Fe5BGe2 [I4/mcm], +2% biaxial strain in the (100) plane
functional: PBEsol+DMFT
largest lasting moment of a d shell in the paramagnet: 1.381 μB
largest instantaneous moment of a d shell: 2.117 μB
mass enhancement of the quasiparticles: 2.603

B8 aluminium arsenide, -2% equibiaxial strain in (0001)
functional: GFN1-xTB (tight binding)
remark: doubtful: it relaxed to a cell whose proportions differ from the given one's by over 8%
volume: 16.3 Å³/atom
lab value: unstrained AlAs (F-43m): volume = 22.67 Å³/atom (diffraction)

Ni₃AgCu₂Al₂ [Pmmm]
functional: rMGGAC
density of states within about 0.2 eV of the Fermi level: 0.384 states/eV per atom

CoCN2 [P63/mmc]
functional: PBEsol+DMFT
largest lasting moment of a d shell in the paramagnet: 0.444 μB
largest instantaneous moment of a d shell: 1.378 μB
mass enhancement of the quasiparticles: 1.839

PbMn2S6 [P-31m]
functional: SevenNet-l3i5 (machine-learned potential)
remark: not the ground state; doubtful: it relaxed to a cell whose proportions differ from the given one's by over 8%
formation energy: -0.38 eV/atom

Mg₃NbAu₄ [P4/mmm]
functional: HSE06
volume: 17.5 Å³/atom

Ni₂CuIn₄ [R3̄m]
functional: AM05
density of states within about 0.2 eV of the Fermi level: 0.521 states/eV per atom

Nb4O5 [P42/nmc], -1.2% biaxial strain in the (100) plane
functional: PBEsol+DMFT
largest lasting moment of a d shell in the paramagnet: 0.086 μB
largest instantaneous moment of a d shell: 1.578 μB
mass enhancement of the quasiparticles: 1.128

Ba2GeSe4 [P21/m]
functional: r2SCAN
formation energy: -1.60 eV/atom

spinel ZnGa2O4 [Fd-3m], +1.5% biaxial strain in the (001) plane
functional: M08-HX
calculated smallest direct gap: 8.022 eV

MgCdHg2S4 [P3m1]
functional: LDA
remark: doubtful: it includes the strain energy of another functional's geometry
formation energy: -0.72 eV/atom

51R-SiC [R3m]
functional: non-SCC DFTB (tight binding)
volume: 10.5 Å³/atom
lab value: volume = 10.34 Å³/atom (51-layer polytype, diffraction)

Ti₃Co₅Al₂ [P4/mmm], -1.2% equibiaxial strain in (001)
functional: r2SCAN
remark: doubtful
magnetic moment: 0.32 μB/atom

Pb₂MgSn₂S₅ [R3̄m]
functional: mBEEF
remark: doubtful: it includes the strain energy of another functional's geometry
formation energy: -0.61 eV/atom

Mg₃RuPd₂Pb₃ [P6̄2m]
functional: vdW-DF-cx
remark: doubtful: it includes the strain energy of another functional's geometry
formation energy: -0.19 eV/atom

LaSeF (lanthanum fluoroselenide) [P6₃/mmc], +1% equibiaxial strain in (0001)
functional: PBEsol
lowest optical phonon at the zone centre (negative if imaginary): 78.87 cm⁻¹
mean electronic relative permittivity: 6.522
long-wavelength refractive index (mean over directions): 2.554

MnNi₃Co₃Pt [P4mm]
functional: PBEsol
formation energy: -0.05 eV/atom

C₄HN₅ [P2₁/c], +1.6% equibiaxial strain in (010)
functional: rVV10
remark: doubtful
hole mass (harmonic mean over directions): 5.983 m_e

Ni₅Al₂In [Cmmm]
functional: PET-OMat-S (machine-learned potential)
shear modulus (Hill average): 67.53 GPa
Young's modulus (Hill average): 176.9 GPa
Poisson's ratio (Hill average): 0.310
longitudinal speed of sound in a polycrystal: 5.665 km/s
transverse speed of sound in a polycrystal: 2.975 km/s
elastic Debye temperature: 426.0 K

VMnIrRh [Pmmm], +4.5% biaxial strain in the (001) plane, other dimensions held
functional: PBEsol
remark: doubtful
density of states within about 0.2 eV of the Fermi level: 0.998 states/eV per atom
mean Fermi velocity: 3.601 10⁵ m/s
spin polarisation near the Fermi level: -33.15 %
largest spin moment on one atom: 2.562 μB
magnetocrystalline anisotropy (positive for an easy axis): -0.357 meV/atom
magnetocrystalline anisotropy per volume (positive for an easy axis): -4.057 MJ/m³

H₈TiN₂F₆ [P3̄m1]
functional: LDA
calculated smallest direct gap: 5.075 eV

Ti₈NiCu₃ [P4/mmm]
functional: r2SCAN
density of states within about 0.4 eV of the Fermi level: 0.679 states/eV per atom

NbCo₂Fe [P4/mmm]
functional: r2SCAN
remark: not the ground state; doubtful: it relaxed to a cell whose proportions differ from the given one's by over 8%
lowest optical phonon at the zone centre (negative if imaginary): 175.7 cm⁻¹

BaSb₃ [P2₁/c], at 8 GPa
functional: HSE06
calculated band gap: 0.00 eV

FeCo₂Pt₃ [Cm]
functional: HSE06
calculated band gap: 0.00 eV

FeRhPdGa [F-43m]
functional: LDA
volume: 13.1 Å³/atom

Sb₂TeO₆ [Aea2]
functional: TASK
median energy of the optical transitions: 7.923 eV

Nb2Ti3Si4 [P21/c]
functional: r2SCAN
mean distance from the Nb site to its 7 nearest neighbours: 2.749 Å

SrTlO6Br [P312]
functional: HSE06
elastic constant C44: 31.92 GPa
Poisson's ratio (Hill average): 0.318
longitudinal speed of sound in a polycrystal: 4.759 km/s
transverse speed of sound in a polycrystal: 2.460 km/s
elastic Debye temperature: 336.0 K

NiCu₄ [P4₂/m]
functional: MACE-MPA-0 (machine-learned potential)
bulk modulus: 140 GPa

TaMn4Al3 [P4/mmm]
functional: r2SCAN
remark: doubtful: the run may have ended in a false, metastable or unconverged electronic or spin state
lattice constant a: 3.052 Å
lattice constant c: 11.59 Å
density: 7.408 g/cm³
mean distance to the nearest neighbour: 2.576 Å

KLaSiSe2S2 [P21]
functional: r2SCAN
hole mass (harmonic mean over directions): 1.333 m_e